DFT results

Task: estimate the r²SCAN result for scheelite-type NaO4I (I41/a) (remark: doubtful).
Answer: volume per atom 13.8 A^3/atom
Experiment gives NaO4I (I41/a) a volume of 14.18 Å³/atom (diffraction).